DFT results

- Ga2Sb4N3As3 (#25): PET-OMAD-S (machine-learned potential) lowest zone-center optical phonon frequency (negative if imaginary) -293.2 cm^-1
- ZrTiNb2N2 (#6): hybrid DFT (HSE06) density of states within about 0.2 eV of the Fermi energy 0.260 states/eV per atom
- lithium niobate-type ZnGeO3, +2% axial strain in the [11-20] direction: DFT (r2SCAN) lattice constant a 5.017 Å, c-axis lattice parameter 12.99 Å, ρ 6.461 g/cc, average nearest-neighbor distance 1.895 Å, minimum distance from Ge to its nearest neighbors 1.869 Å, longest Ge bond length in the first coordination shell 1.977 Å
- BaMgC2O6 (#148): LDA+U mean atomic volume 11.5 A^3/atom [experiment: BaMgC2O6 (R32): volume = 12.21 Å³/atom (diffraction)]
- Ba2SrRuS6 (#87): optB86b-vdW net magnetic moment μ 0.03 μ_B/atom
- IrIn2 (I4/mcm): DFT-PBEsol bulk modulus 115 GPa
- MgPb2SnTe4 (#10): hybrid DFT (HSE06) hole eff. mass (directional harmonic avg.) 0.071 m0
- CdLa2SiO6 (#148): evGW0@PBEsol theoretical VBM–CBM gap 5.97 eV
- Co4PtAl5 (#123), shear strain of +3.38% between the [110] and [001] directions: TASK density of states within about 0.2 eV of the Fermi energy 0.267 states/eV per atom
- Pt2AgIn (#123): PET-OMat-S (machine-learned potential) lowest zone-center optical phonon frequency (negative if imaginary) 82.43 cm^-1
- Ta5Pt (Cmmm): DFT (r2SCAN) lowest zone-center optical phonon frequency (negative if imaginary) 83.58 cm^-1
- PdFeOTe (P4/nmm): hybrid DFT (HSE06) (remark: doubtful: it relaxed to a cell whose proportions differ from the given one's by over 8%; without LO-TO splitting) highest phonon wavenumber at q = 0 (without LO–TO splitting) 551 cm^-1
- Li3CeBi2 (#164): DFT-PBEsol lowest zone-center optical phonon frequency (negative if imaginary) 65.61 cm^-1
- C40 TiSi2: HISS theoretical VBM–CBM gap 0.00 eV [experiment: TiSi2 (Fddd): band gap = 0 eV (a metal, no gap)]
- ZnSiN2 (#160): PET-OMat-S (machine-learned potential) mean atomic volume 10.8 A^3/atom
- Cs2Cu2TeSe (#6): DFT-PBEsol mean atomic volume 38.0 A^3/atom
- Ti2TaSn (P4/mmm): optB86b-vdW mean atomic volume 17.9 A^3/atom
- CsRb3Se2 (#115): vdW-DF theoretical min. direct gap 1.632 eV
- CaScRh2 (P4/mmm), on the lattice of CaYRh2: hybrid DFT (HSE06) theoretical VBM–CBM gap 0.00 eV
- LaZnPO (#166): hybrid DFT (HSE06) theoretical VBM–CBM gap 1.98 eV [experiment: LaZnPO (P4/nmm): band gap = 1.5 eV (approximate)]
- Ga4P3As (R-3m): DFT (LDA) density of states within about 0.2 eV of the Fermi energy 0.463 states/eV per atom
- Zr6AlGa2C3 (C2/m): BEEF-vdW formation energy from the elements -0.72 eV per atom
- In2Sb2S3Se3 (#160): optB88-vdW theoretical VBM–CBM gap 0.86 eV
- Z phase (NbCrN), +2% axial strain in the [001] direction: DFT-PBEsol density of states within about 0.2 eV of the Fermi energy 0.362 states/eV per atom, energy difference ΔE with respect to the unstrained lattice 6.210 meV per atom, uniaxial stress (tension positive) 8.981 GPa
- Ba3FeBi2O9 (#164), at 3 GPa: PET-OMat-S (machine-learned potential) (remark: without LO-TO splitting) highest phonon wavenumber at q = 0 (without LO–TO splitting) 628 cm^-1
- Ba2SeTe (#160): hybrid DFT (HSE06) theoretical min. direct gap 3.006 eV, energy relative to the R-3m phase 86.35 meV per atom
- P4O2S2TeSe (Cm): r2SCAN+D3(BJ) formation energy from the elements -0.37 eV per atom
- CdO (#156): BEEF-vdW mean atomic volume 17.5 A^3/atom [experiment: CdO (Fm-3m): volume = 12.94 Å³/atom (diffraction)]
- CaMg5P4 (#164), biaxially strained by +2.4% in the (0001) plane: DFT (r2SCAN) εzz (z normal to the (0001) plane) -1.325 %
- Zr2ZnN (#166): PET-MAD-S 1.6 (machine-learned potential) formation energy from the elements -1.10 eV per atom
- CsRb2Na3Sb2 (R-3m): DFT-PBEsol G_VRH 5.97 GPa, E_Hill 15.22 GPa, single-crystal elastic constant C11 18.80 GPa, single-crystal elastic constant C12 5.91 GPa, single-crystal elastic constant C13 6.85 GPa
- RuCo2Ga (Fm-3m): DFT (LDA) mean atomic volume 11.7 A^3/atom